Computed values

Formula & Symmetry & System & experimental value & Method & Remark & Result \\
\hline
CoBiSb2 & #71 & - & - & r2SCAN+rVV10 & - & shear modulus 59 GPa; Young's modulus 145 GPa \\
KMo2O4 & #2 & - & - & HSE06 & - & formation energy -1.90 eV per atom \\
CF4 & I-43m & (110) surface & - & r2SCAN+rVV10 & - & surface energy 0.07 J/m² \\
Ba2MoO5 & P4mm & - & - & r2SCAN & - & electronic permittivity 3.75; lowest optical vibration at Γ 59 cm⁻¹; highest vibration at Γ, with the longitudinal shift 864 cm⁻¹; mean frequency of the polar vibrations 124 cm⁻¹ \\
MnGeO4 & #65 & - & - & r2SCAN, quasi-harmonic to first order & - & mean linear thermal expansion at 300 K by r2SCAN 5.1 10⁻⁶/K; mean linear thermal expansion from 300 to 1000 K by r2SCAN 6.8 10⁻⁶/K; mean Grüneisen parameter at 300 K by r2SCAN 1.22; thermal pressure coefficient at 300 K by r2SCAN 3.73 MPa/K \\
zinc blende GaAs & - & carriers: electrons & - & a model fitted to full electron-phonon transport (PBEsol, on bands fitted to HSE06's) & - & best power factor with electrons, as a mean over directions, by a model fitted to full matrix elements 29 μW/(cm K²) \\
BaCd2Zn2Se5 & #115 & - & - & HSE06 & - & calculated least direct gap 2.21 eV \\
La8Pt3Te5 & #166 & - & - & r2SCAN, for the best-conducting or the mean polarisation & above a zero of ε1 at 1.75 eV that is too damped to count & energy of the lowest plasmon for the best-conducting or the mean polarisation 13.45 eV \\
Cu2NiV2O8 & #14 & - & - & r2SCAN & - & bulk modulus 120 GPa \\
HfSi2O3N2 & #55 & - & - & r2SCAN & - & density 5.43 g/cm³; energy above competing phases 175 meV/atom; cohesive energy 6.62 eV/atom \\
ReIrB2 & #44 & - & - & r2SCAN & - & reflectance at 58.4 nm by TDDFT 39.2 %; reflectance at 30.4 nm by TDDFT 1.35 %; depth of absorption at 58.4 nm by TDDFT 4.6 nm; depth of absorption at 30.4 nm by TDDFT 21.2 nm \\
TiV2O6 & #38 & - & - & r2SCAN+U & without LO-TO splitting & highest zone-center phonon 822 cm⁻¹ \\
six-layer hexagonal BaRuO3 & - & - & BaRuO3 (3C cubic perovskite, Pm-3m): saturation moment per atom = 0.16 μB & r2SCAN & - & magnetic moment 0.40 μB per atom \\
Cu2BeSiSe4 & I-4 & temperature: 300 & - & Boltzmann equation in PET-MAD, on a structure that the potential relaxed and DFT didn't & - & share of the lattice thermal conductivity that is tunnelling between modes at 300 K by the Boltzmann equation in a learned potential 1.98 %; share of the heat-carrying phonons' scattering that is by four-phonon collisions at 300 K by the Boltzmann equation in a learned potential 14.5 %; free path beyond which half of the heat is carried at 300 K by the Boltzmann equation in a learned potential 115.0 nm; lattice thermal conductivity along a at 300 K by the Boltzmann equation in a learned potential 5.38 W/(m K); lattice thermal conductivity along b at 300 K by the Boltzmann equation in a learned potential 5.38 W/(m K); lattice thermal conductivity along c at 300 K by the Boltzmann equation in a learned potential 5.70 W/(m K) \\
YTaPt2Sn2 & #122 & compare: mixture & - & RPBE & - & volume in RPBE 22.67 Å³ per atom; formation energy in RPBE -0.796 eV per atom \\
La5Rh3 & #82 & - & - & a learned potential, harmonic, on a structure that the potential relaxed and DFT didn't & - & lowest optical phonon at Γ (negative if imaginary) by a learned potential 31 cm⁻¹; highest phonon at Γ without the LO shift by a learned potential 143 cm⁻¹; lowest phonon among the waves that double the cell (negative if imaginary) by a learned potential 16 cm⁻¹; most imaginary phonon (negative, or 0 if there is none) by a learned potential 0 cm⁻¹; top of the phonon spectrum by a learned potential 145 cm⁻¹; mean phonon frequency by a learned potential 88 cm⁻¹ \\
CsAgCuTaTe4 & #40 & - & - & r2SCAN & - & magnetic moment 0.00 μB per atom \\
BaPb2 & #164 & start: HSE06 & - & G0W0 from HSE06 with spin-orbit coupling & - & margin of the class by G0W0 0.13 eV; inversion energy by G0W0 (negative if inverted) -2.85 eV \\
C40 TiSi2 & P6222 & (11-21) surface & - & r2SCAN & - & surface energy 1.77 J/m² \\
BaNd2MnO5 & #140 & - & - & r2SCAN+U & - & formation energy -3.15 eV per atom \\
LiCuGe2Te3 & Cm & - & - & HSEsol & - & magnetic moment 0.00 μB per atom \\
GaSn9 & #82 & (321)-oriented surface & - & r2SCAN & - & surface energy 0.67 J/m² \\
GdAgTi2O6 & #26 & (010)-oriented surface & - & r2SCAN & - & surface energy 1.15 J/m² \\
Ca2MgN2 & #14 & - & - & Boltzmann equation in r2SCAN & - & share of the lattice thermal conductivity that is tunnelling between modes at 300 K by the Boltzmann equation in r2SCAN 8.56 %; ratio of the best direction's lattice thermal conductivity to the worst's at 300 K by the Boltzmann equation in r2SCAN 1.71; lattice thermal conductivity in its worst direction at 300 K by the Boltzmann equation in r2SCAN 5.02 W/(m K); mean width of the phonons, as a share of their frequency, at 300 K by the Boltzmann equation in r2SCAN 2.53 %; mean lattice thermal conductivity in r2SCAN at 300 K 6.9 W/(m K) \\
Bi2Mo3Te3 & P21/m & (10-2) surface & - & r2SCAN+rVV10 & - & surface energy 0.20 J/m² \\
gamma-Zn3(PO4)2 & #14 & - & Zn3(PO4)2 (phase not stated): formation enthalpy = -2892 kJ/mol (298 K) & r2SCAN & - & formation energy -2.10 eV per atom \\
Y2Zr6N7 & #225 & spin-orbit: if heavy & - & r2SCAN & - & logarithmic mean energy of the phonons that couple in r2SCAN, with any correction for spin-orbit coupling 30.5 meV; London penetration depth without defects in r2SCAN, with any correction for spin-orbit coupling 61 nm; coherence length without defects in r2SCAN, with any correction for spin-orbit coupling 119 nm; spread of the superconducting gap over the Fermi surface in r2SCAN, with any correction for spin-orbit coupling 31 %; product of λ and the phonons' mean square energy in r2SCAN, with any correction for spin-orbit coupling 781 meV² \\
SbAs & P63mc & - & SbAs (allemontite, R-3m): density = 6 g/cm³ & HSE06 & - & calculated least direct gap 2.21 eV; density 4.02 g/cm³; energy above competing phases 34 meV/atom \\
GaAlSe3 & #9 & - & - & r2SCAN+rVV10 & - & calculated band gap 1.98 eV \\
VRhB3 & #63 & - & - & r2SCAN & - & root-mean-square Fermi velocity 3.87 10⁵ m/s; plasma frequency along a 4.21 eV; plasma frequency along b 2.88 eV; plasma frequency along c 4.08 eV \\
SrZn2Sb2 & #62 & - & - & r2SCAN+rVV10 & - & energy above competing phases 18 meV/atom \\
Ta2OsIrSnSb & #160 & - & - & r2SCAN+rVV10 & - & volume 19.6 Å³ per atom \\